[r2SCAN meta-GGA] Ga4N3As in P3m1, #156, (10-10) plane strained biaxially by +1.5%: volume per atom = 14.0 Å^3/atom
[DFT (PBEsol)] Ti-Mo-Rh compound Ti4Mo3Rh in Pmmm, #47: density of states within about 0.2 eV of the Fermi energy = 1.146 states/eV per atom, polycrystalline shear modulus in the Voigt-Reuss-Hill approximation = 47.36 GPa, polycrystalline Young's modulus (Hill) = 131.4 GPa, Poisson's ratio (Voigt–Reuss–Hill average) = 0.388, v_L (polycrystal) = 5.660 km s⁻¹, transverse wave speed c_T in a polycrystalline solid = 2.426 km s⁻¹
[r2SCAN meta-GGA] In3AlSb2As2 in R3m, #160, (0001) plane strained biaxially by +1.2%: volume per atom = 30.8 Å^3/atom
[r²SCAN+D4] monoclinic Cu2SiS3 in Cc, +3.6% uniaxial strain along [001]: static dielectric constant ε_0 = 10.2
[r²SCAN+D3(BJ)] Sc-Ti-Al compound ScTiAl6 in P-6m2, #187: formation energy per atom = -0.40 eV per atom
[DFT (PBEsol)] GaIn3As3Sb in Cm, #8: volume per atom = 28.2 Å^3/atom
[DFT (PBEsol)] Ta-Nb-Mo compound TaNb2Mo5 in I4/mmm, #139: intrinsic resistivity at 300 K = 4.4 μΩ·cm
[r2SCAN meta-GGA] Ti2Pd2GeSi in R3m, -1.2% biaxial strain in the (0001) plane: cell parameter a = 4.107 Å, c lattice constant = 41.13 Å, density = 6.788 g/cm³, mean nearest-neighbour (NN) spacing = 2.524 Å, smallest first-neighbour distance of palladium = 2.512 Å, longest Pd bond length in the first coordination shell = 2.598 Å
[optB88-vdW] ScGa2AlN4 in P-4m2, -1% biaxial strain in the (110) plane: strain energy = 1.645 meV/atom, average in-plane normal stress (+ tensile, − compressive) = -2.125 GPa
[BEEF-vdW] Ca-La-Lu-Zn compound CaLaLuZn in I4/mmm, #139: volume per atom = 31.4 Å^3/atom
[r2SCAN meta-GGA] indium oxide In2O3 in C2/m, #12: lowest zone-centre optic mode frequency (negative when imaginary) = 67.14 1/cm
[DFT (PBEsol)] Cd2Ge2AsP3 in C2, #5, ε_[100] = -2%, uniaxial: strain energy = 2.136 meV/atom, uniaxial stress σ (positive in tension) = -1.481 GPa
[r2SCAN meta-GGA] TiSi3O8 in C2/m, #12: Debye temperature from elastic constants = 1070 K
[r2SCAN meta-GGA] B4PAs2Sb in R3m, +1% biaxial strain in the (11-20) plane, other dimensions held: lowest zone-centre optic mode frequency (negative when imaginary) = 94.17 1/cm
[RS-DDH] GaAl3N4 in R3m, +1% biaxial strain in the (0001) plane: calculated E_g (direct) = 4.865 eV [experiment: GaAl3N4 (alloy, P63mc): band gap 5.2 eV (film, doped, 295 K, photoluminescence)]
[DFT (PBEsol)] pyrite-type RuS2 in Pa-3, #205, under 9 GPa pressure: B_0 = 240 GPa